DFT results

When the (100) surface of Cr5Al (space group Cmmm) (8.2 Å film) is calculated with optB86b-vdW (remark: doubtful), the electron work function is 5.01 eV.
When Fe9Al2Ga (space group P-3m1) is calculated with DFT (r2SCAN), the net spin moment is 1.80 Bohr magnetons per atom.
When La substituting for Ca in SrCaPI (space group R3m) (1 in 7) is calculated with DFT-PBEsol (remark: doubtful), the net spin magnetization integrated over the cell is 0.162 μ_B and the largest local magnetic moment (spin contribution) is 0.014 μ_B.
When Sb substituting for Se in IrPS3Se (space group P-1) (1 in 6) is calculated with rVV10, the substitutional energy is 0.93 eV.
When the neutral point defect In_Ag (11-fold site) in LaAg3In2 (space group P6_3/mmc) (supercell size: 36 atoms, reference: pure elements) is calculated with hybrid DFT (HSE06) (remark: doubtful: it includes the strain energy of another functional's geometry), the E_f is 0.11 eV.
We ran hybrid DFT (HSE06) on a SrHgPb(11-20) slab (space group P6_3mc) (7.5 Å thick film) and found that its ionisation energy is 3.81 eV.
When NiSnBi (space group R-3m) is calculated with SevenNet-l3i5 (machine-learned potential), the Hill-averaged shear modulus GH is 7.87 GPa, the E_Hill is 22.08 GPa, the elastic stiffness constant C11 is 60.30 GPa, the elastic stiffness constant C12 is 30.22 GPa, the elastic stiffness constant C13 is 29.22 GPa and the elastic stiffness constant C33 is 45.43 GPa.
We ran GW (G0W0 from r2SCAN) on BaCa2MgSi2O8 (space group P-3) and found that its calculated largest eigenvalue gap in the neighborhood of the Fermi level is 7.549 eV and its calculated energy gap between occupied and unoccupied states is 7.549 eV.
We ran rev-vdW-DF2 on the point defect Cu_Ni in TaNi3 (space group Pm-3n) (site fraction 1/24) and found that its mean density of states in a window of roughly ±0.4 eV centred on EF is 0.809 states/eV per atom.
When the point defect Te_Mg in karrooite (MgTi2O5) (site fraction 1/6) is calculated with DFT (LDA) (remark: doubtful: it includes the strain energy of another functional's geometry), the substitutional energy is 7.35 eV.
We ran DFT (r2SCAN) on the point defect Na_Sr in SrRuIr2Ga4 (space group R-3m) (site fraction 1/4) and found that its mean density of states in a window of roughly ±0.4 eV centred on EF is 0.380 states/eV per atom.
We ran DFT (r2SCAN) on YBiV2O8 (space group I-4m2) and found that its E_form is -2.70 eV atom⁻¹.
When the neutral point defect Va_Ba (14-fold site) in Ba3InSe4Cl (space group I4/mcm) (36 atoms/cell) is calculated with hybrid DFT (HSE06), the calculated largest eigenvalue gap in the neighborhood of the Fermi level is 2.898 eV, the net spin magnetization integrated over the cell is 2 μ_B and the largest local magnetic moment (spin contribution) is 0.127 μ_B.
When Sb2AsS2 (space group C2/m) is calculated with GW (G0W0 from r2SCAN), the calculated largest eigenvalue gap in the neighborhood of the Fermi level is 0.675 eV and the calculated energy gap between occupied and unoccupied states is 0.675 eV.
When Y4Ru3Ni (space group I4/mmm) is calculated with PET-OMat-S (machine-learned potential) (remark: without LO-TO splitting), the highest phonon wavenumber at q = 0 (without LO–TO splitting) is 216 1/cm.
When a sheet of MoVS4 (space group Cm) (1 layer) is calculated with PBEsol+DMFT, the maximum PM-phase persistent d-shell moment is 0.298 μ_B, the highest instantaneous on-site magnetic moment of the d electrons is 1.791 μ_B and the quasiparticle mass enhancement is 1.257.
We ran DFT (r2SCAN) on K2MnH6 (space group Fm-3m) and found that its average electron effective mass is 2.23 m₀.
We ran hybrid DFT (HSE06) on Cd4ZnTe5 (space group Cm) and found that its calculated band gap Eg is 1.58 eV. Experimentally, Cd4ZnTe5 (alloy, F-43m) has a band gap of 1.57 eV (300 K, optical transmission cut-on).
We ran DFT (r2SCAN) on the neutral point defect Va_Zr in ZrSnPtS6 (space group Cm) (36 atoms/cell) and found that its net spin magnetization integrated over the cell is 0.000 μ_B and its largest local magnetic moment (spin contribution) is 0.524 μ_B.
We ran DFT-PBEsol on the (10-10) surface of WPt5 (space group R32) (6.9 Å film) and found that its mean density of states in a window of roughly ±0.2 eV centred on EF is 0.964 states/eV per atom.
When a neutral Cu vacancy in CaMg2Cu4 (space group I4/mmm) (28-atom cell) is calculated with DFT (r2SCAN), the greatest distance moved by any host atom is 0.208 Å.
We ran r2SCAN+SOC on the (10-10) surface of VRu3 (space group P63/mmc) (4.7 Å film) and found that its surface energy γ is 2.60 J/m^2.
We ran WC on a (101)-oriented slab of MoSi2 (thickness: approx. 12 Å) and found that its mean density of states in a window of roughly ±0.2 eV centred on EF is 0.442 states/eV per atom.
When the point defect Se_As in FrK2As (space group Fm-3m) (site fraction 1/8) is calculated with hybrid DFT (HSE06) (remark: doubtful), the substitutional energy is -0.90 eV.